Crystal, Symmetry, Case, Functional, Result, observed
C4H8N10O8, No. 2, -, r²SCAN+D3(BJ), unit cell dimension a 5.765 Å; b 7.298 Å; c 8.182 Å; density 1.897 g/cm³; ⟨dNN⟩ 1.197 Å; minimum first-shell distance around H 1.020 Å, "a = 5.769, b = 7.321, c = 8.406 Å (single crystal, 296 K, single-crystal X-ray diffraction, on the paper's own axes)"
ZrTi2Pt, No. 40, -, r²SCAN, calculated bandgap energy 0.00 eV, -
CrFe3, Pmmn, -, MACE-MPA-0 (machine-learned potential), bulk modulus 109 GPa, -
C4H12Br4CuN2, C2/c, at 3 GPa, HISS, largest on-site spin moment 0.589 Bohr magnetons, -